Cu4 Rh1 Zn5 (P4/mmm, no. 123), (1 1 0) surface, 4.2 Å film by DFT-PBEsol → specific surface energy 1.43 J/m2
Ba1 Cd4 Pt2 (P4_2/mnm, no. 136) by MS-PBEl → near-Fermi-level density of states (DOS, window half-width ≈ 0.4 eV) 0.339 states/eV per atom
As4 K7 Nb1 (Pmn2_1, no. 31), neutral point defect V_K (11-fold site), 24-atom cell by DD-RSH-CAM (remark: doubtful: the k-mesh, or the interpolation on it, may be too coarse) → computed largest gap near EF 1.377 eV [expt.: undoped As4 K7 Nb1 (Pmn21): band gap 1.8 eV]
Nb3AlC2N2 (P3m1), neutral C vacancy (site 1 of 2), 32-atom cell, from the pure elements by DFT-r2SCAN → formation energy E_f 0.76 eV
As1 Ga4 N1 P1 Sb1 (C2, no. 5) by DFT-r2SCAN → hole effective mass (harmonic mean over directions) 0.224 m₀, E_mix (ref. Ga4NAs2Sb and Ga4NP2Sb, both I-42m) 0.372 meV/atom
Al1 Mn1 Si1 (I4mm, no. 107), (1 1 0) surface, 8.5 Å film by DFT-r2SCAN → magnetic moment per atom 0.33 μB/atom
Al16 Ni7 Ti6 (Fm-3m, no. 225) by DFT-PBEsol → near-Fermi-level density of states (DOS, window half-width ≈ 0.4 eV) 0.424 states/eV per atom
As1 In4 Sb3 (Pm, no. 6), neutral point defect V_Sb (site 3 of 3), 32-atom cell, from the pure elements by PET-OMat-S (machine-learned potential) → formation energy E_f 1.81 eV
Al4 Ge2 La2 Rh1 (I4/mmm, no. 139), (1 0 0) surface, 6.4 Å film by DFT-HSE06 → computed energy band gap 0.00 eV
B2 USb, (1 1 0) surface, 7.8 Å film by DFT-r2SCAN → specific surface energy 0.65 J/m2
Ba2 La1 Rh1 (P4/nmm, no. 129), (1 0 1) surface, 12.0 Å film by HSE12s → computed energy band gap 0.00 eV
YRu2Zn2C (P4/mmm), neutral H interstitial, 24-atom cell, from the pure elements by r2SCAN+D3(BJ)-ATM+SOC → formation energy E_f -0.02 eV
scheelite ScVO4, point defect Pb_V, 25% Pb by DFT-HSE06 → computed largest gap near EF 2.959 eV, computed gap between the highest occupied and lowest unoccupied levels 0.037 eV, total magnetic moment per cell 1 Bohr magnetons, maximum local spin moment 0.258 Bohr magnetons [expt.: undoped ScVO4 (I41/amd): optical gap 3.49 eV (77 K, lowest band of the luminescence excitation spectrum)]
zinc-blende ZnS (F-43m, no. 216) by DFT (LDA) → average volume per atom 19.0 Å3/atom [expt.: volume 19.09 Å³/atom (diffraction)]
Cl1 I2 Li3 (Imm2, no. 44) by vdW-DF-cx → hole effective mass (harmonic mean over directions) 1.095 m₀
cubic Y2O3 (Ia-3), Au substituting for Y (site 1 of 2), 1 in 16 by DFT-PBEsol → total magnetic moment per cell 2 Bohr magnetons, maximum local spin moment 0.790 Bohr magnetons
B2 Ge1 Mn5 (Fmmm, no. 69) by vdW-DF-cx → near-Fermi-level density of states (DOS, window half-width ≈ 0.4 eV) 0.884 states/eV per atom, spin polarisation in the vicinity of the Fermi level 17.44 %, maximum local spin moment 1.532 Bohr magnetons
La1 Ru2 Sb2 (P4/nmm, no. 129) by DFT-HSE06 → near-Fermi-level density of states (DOS, window half-width ≈ 0.4 eV) 0.473 states/eV per atom
TiAl3-type TaPd3, point defect In_Pd (site 1 of 2), 1 in 27 by r2SCAN+SOC (remark: doubtful: it includes the strain energy of another functional's geometry) → energy of substitution 0.67 eV
Cd4 S5 Zn1 (Imm2, no. 44), (1 0 0) surface, 6.1 Å film by DFT-HSE06 → computed lowest direct band-gap energy E_dir 2.848 eV
Au1 Ba2 N1 (R-3m, no. 166), (11-20) surface, 6.0 Å film by DFT-PBEsol → specific surface energy 0.57 J/m2
Bi1 O8 Sb1 Sc2 (Cmmm, no. 65), (1 0 0) surface, 10.0 Å film by SevenNet-0 (machine-learned potential) → specific surface energy 1.17 J/m2
Al2 Co2 Ir1 Rh1 Ti2 (P-4m2, no. 115), point defect Hf_Ti, 1 in 8 by DFT-PBEsol → near-Fermi-level density of states (DOS, window half-width ≈ 0.4 eV) 0.566 states/eV per atom, spin polarisation in the vicinity of the Fermi level 28.46 %, total magnetic moment per cell 7.315 Bohr magnetons, maximum local spin moment 0.889 Bohr magnetons
Cu2Al3 (P-3m1), Nb substituting for Al (11-fold site), 1 in 18 by DFT-r2SCAN → lattice constant a 4.122 angstrom, cell length c 5.013 angstrom, mean distance between the dopant and its 11 nearest neighbours 2.746 angstrom, relative change in mean atomic volume 1.404 %
Ga1 O2 Pd1 (P6_3/mmc, no. 194) by DFT (LDA) → near-Fermi-level density of states (DOS, window half-width ≈ 0.4 eV) 0.185 states/eV per atom
Mg3 Pt2 (C2/m, no. 12) by DFT-PBEsol → average volume per atom 18.2 Å3/atom
Pt3 Ti5 (Cmmm, no. 65), point defect Co_Pt (next to 4 Pt and 8 Ti), 1 in 12 by DFT-r2SCAN → energy of substitution 1.59 eV
Ir1 Pt7 (Fm-3m, no. 225) by DFT-HSE06 → near-Fermi-level density of states (DOS, window half-width ≈ 0.4 eV) 1.186 states/eV per atom
Ba1 Ni2 Si1 (P6_3/mmc, no. 194), (10-10) surface, 13.9 Å film by DFT-r2SCAN → specific surface energy 1.32 J/m2
TiVFeCo (F-43m), Zr substituting for Ti, 1 in 8 by DFT-PBEsol → energy of substitution 0.78 eV
Br2 K2 O1 Rb2 (I4/mmm, no. 139), neutral point defect K_i, 35-atom cell by SCAN0 → computed largest gap near EF 2.024 eV, maximum local spin moment 0.007 Bohr magnetons
Al3 Ir2 Pd1 Zr3 (P-62m, no. 189) by MACE-MPA-0 (machine-learned potential) (remark: without LO-TO splitting) → maximum zone-center phonon frequency (no LO-TO splitting) 302 cm-1